compound	symmetry	case	functional	remark	result	experiment
MgPd5Se	P4/mmm	-	DFT (r2SCAN)	-	density of states within about 0.2 eV of the Fermi level 0.313 states/eV per atom	-
Mo3Nb5	P4/mmm	-1% isotropic strain within the (100) plane	r2SCAN+D3(BJ)-ATM	-	density of states within about 0.2 eV of the Fermi level 0.727 states/eV per atom; energy relative to the unstrained cell 4.537 meV/atom; mean in-plane stress, positive in tension -4.383 GPa	-
Na2O2Pt	P-3m1	constrained to the Na2NiO2 lattice	PBEsol+SOC	-	density of states within about 0.2 eV of the Fermi level 0.786 states/eV per atom	-
L12 Fe3Pt	Pm-3m	-	DFT-LDA	-	density of states within about 0.2 eV of the Fermi level 1.305 states/eV per atom; mean Fermi velocity 2.894 10⁵ m/s; spin polarisation near the Fermi level -37.57 %; largest spin moment on one atom 2.571 μB	ordered moment = 2.7 μB (for Fe)
YAlGe	Cmcm	-	r2SCAN+D3(BJ)	-	density of states within about 0.2 eV of the Fermi level 0.241 states/eV per atom	-
LaNRhSi	P4/nmm	-	optB88-vdW	-	density of states within about 0.2 eV of the Fermi level 0.368 states/eV per atom	-
Bi2Te3-type indium sesquitelluride	-	uniaxial strain ε = -1.2% along [0001]	rVV10	-	density of states within about 0.2 eV of the Fermi level 0.320 states/eV per atom; energy relative to the unstrained cell 0.465 meV/atom; uniaxial stress, positive in tension -0.408 GPa	-
AlAs4B3	R3m	under 4 GPa	TPSS	-	density of states within about 0.2 eV of the Fermi level 0.053 states/eV per atom	-
MgRu2W	P4/mmm	-	PBEsol+SOC	-	density of states within about 0.2 eV of the Fermi level 0.392 states/eV per atom; mean Fermi velocity 4.028 10⁵ m/s	-
V5Zn	Cmmm	-	hybrid DFT (HSE06)	-	density of states within about 0.2 eV of the Fermi level 0.593 states/eV per atom; shear modulus (Hill average) 58.21 GPa; Young's modulus (Hill average) 157.7 GPa; Poisson's ratio (Hill average) 0.354; longitudinal speed of sound in a polycrystal 6.208 km/s; transverse speed of sound in a polycrystal 2.951 km/s	-
In2LiPtTi2	P-6m2	-	BEEF-vdW	-	density of states within about 0.2 eV of the Fermi level 0.911 states/eV per atom	-
Sc2Rh6B	Fm-3m	-	DFT (r2SCAN)	-	density of states within about 0.2 eV of the Fermi level 0.602 states/eV per atom	-
Ni5Ti	Cmmm	-	hybrid DFT (HSE06)	-	density of states within about 0.2 eV of the Fermi level 0.459 states/eV per atom; shear modulus (Hill average) 88.35 GPa; Young's modulus (Hill average) 232.3 GPa; Poisson's ratio (Hill average) 0.315; longitudinal speed of sound in a polycrystal 6.183 km/s; transverse speed of sound in a polycrystal 3.216 km/s	-
hcp Al	P63/mmc	+1.6% uniaxial strain along [0001], other dimensions held	HISS	doubtful: the k-mesh, or the interpolation on it, may be too coarse	density of states within about 0.2 eV of the Fermi level 0.363 states/eV per atom	-
Ru5PdSi4	P4/mmm	on the lattice of Ru5GeSi4	HISS	-	density of states within about 0.2 eV of the Fermi level 0.415 states/eV per atom	-
Cl2Fe2OS2Sr2	I4/mmm	uniaxial strain ε = -2% along [001]	v2-sregTM	-	density of states within about 0.2 eV of the Fermi level 0.476 states/eV per atom; spin polarisation near the Fermi level -14.70 %; largest spin moment on one atom 3.462 μB	-
L12 CrNi3	-	uniaxial strain ε = -1% along [001]	LAK	-	density of states within about 0.2 eV of the Fermi level 0.981 states/eV per atom; mean Fermi velocity 2.296 10⁵ m/s; spin polarisation near the Fermi level 51.23 %; largest spin moment on one atom 2.761 μB	-
AlIrLa	P-62m	-	MN12-L	-	density of states within about 0.2 eV of the Fermi level 0.665 states/eV per atom	-
Ni2Si2Ti	I4/mmm	-	N12	-	density of states within about 0.2 eV of the Fermi level 0.742 states/eV per atom	-
Pt3SeTe5	R3	-	r2SCAN+SOC	doubtful	density of states within about 0.2 eV of the Fermi level 0.407 states/eV per atom	-
Li2Hg2PSb	R3m	-1.5% uniaxial strain along [1-100]	rSCAN	-	density of states within about 0.2 eV of the Fermi level 0.065 states/eV per atom	-
Cu2HgO2Se2Sr2	I4/mmm	-	DFT (r2SCAN)	-	density of states within about 0.2 eV of the Fermi level 0.049 states/eV per atom	-
Ca2CoIn4Ni	Amm2	constrained to the Ca2NiAuIn4 lattice	DFT (PBEsol)	-	density of states within about 0.2 eV of the Fermi level 0.672 states/eV per atom; spin polarisation near the Fermi level -15.35 %; largest spin moment on one atom 0.409 μB	-
Al2B6Sc	P6/mmm	-	rSCAN	-	density of states within about 0.2 eV of the Fermi level 0.174 states/eV per atom	-